formula; symmetry; system; theory; remark; result; experiment
Nd2O2(CN2); P-3m1; (10-11) surface; r²SCAN+rVV10; 4f levels left out; "E_vac − E_VBM (semilocal DFT) 5.61 eV; electron affinity Eea calculated with a semilocal XC functional 1.62 eV"; -
hexagonal Rh3Ir; No. 194; -; r2SCAN; -; "D_calc 14.99 g/cc; energy relative to competing phases 64 meV atom⁻¹; cohesive energy per atom 5.82 eV/atom; density of states at the Fermi level 1.48 per eV per atom"; -
trigonal Zr2Ta3Hg2C4; No. 164; (0001) facet; the study of adsorption in HSE06+D4 (starting from r²SCAN's structures); -; E_ads(O) from HSE06+D4 1.99 eV; -
KNi20N4; P4/mmm; -; r2SCAN; the magnetic order is undecided; "largest site-resolved magnetic moment 0.84 μB; saturation magnetisation μ_0M_s 0.32 T; magnitude of the spin polarization at the Fermi level 66 %; magnetic energy difference ΔE = E_other − EFM (lowest-energy other order) 0.0 meV per magnetic atom"; -
tetragonal Cs2MgCl4; No. 139; (001) facet; r²SCAN+rVV10; -; γ_surf 0.15 J/m^2; -
triclinic ordered Li2CdSnSe0.5S3.5; No. 1; -; r²SCAN+rVV10; -; bulk modulus B 28 GPa; -
hexagonal Ta2CP; No. 194; -; r2SCAN; -; E_f -0.83 eV/atom; -
orthorhombic KBiO3; No. 62; -; a learned potential, on slabs that it relaxed and DFT didn't; -; "weighted surface energy ⟨γ⟩ from the Wulff construction (slabs optimised with an ML potential, not with DFT) 0.52 J/m^2; surface area share of the dominant form in the equilibrium morphology (slabs relaxed by ML potential, not DFT) 48 %; flatness of the Wulff construction from slabs optimized with a machine-learned interatomic potential and not with DFT 1.21; Wulff shape elongation (MLIP-relaxed slabs, no DFT relaxation) 1.24; sphericity Ψ of the Wulff construction from slabs optimized with a machine-learned interatomic potential and not with DFT 0.89"; -
triclinic Nb2O4(CO3); No. 2; -; r2SCAN; -; "D_calc 4.01 g/cc; energy relative to competing phases 24 meV atom⁻¹; cohesive energy per atom 6.42 eV/atom"; -
ScGaS3; Pnma; -; HSE06; -; computed band gap 3.04 eV; -
Cu2ZnSiS4; P21/c; no spin; HSE06; -; volume per atom 19.1 Å^3/atom; Cu2ZnSiS4 (Pmn21): volume = 18.26 Å³/atom (296 K, diffraction)
tetragonal Ca3Ga2; No. 136; -; r2SCAN; -; volume per atom 27.1 Å^3/atom; -
barium tetragermanate-type BaSi4O9; No. 150; -; r2SCAN; -; "G 74 GPa; tensile modulus 186 GPa"; -
Ca2Mg3H2Si2O8; P21/c; -; r2SCAN; -; magnetic moment per atom 0.00 μ_B/atom; -
tetragonal Mg2Zn; No. 140; -; r2SCAN; -; "D_calc 3.25 g/cc; energy relative to competing phases 5 meV atom⁻¹; cohesive energy per atom 1.71 eV/atom; density of states at the Fermi level 0.37 per eV per atom"; -
rhombohedral La2O3; No. 166; -; r2SCAN; -; volume per atom 16.4 Å^3/atom; La2O3 (Ia-3): volume = 18.62 Å³/atom (diffraction)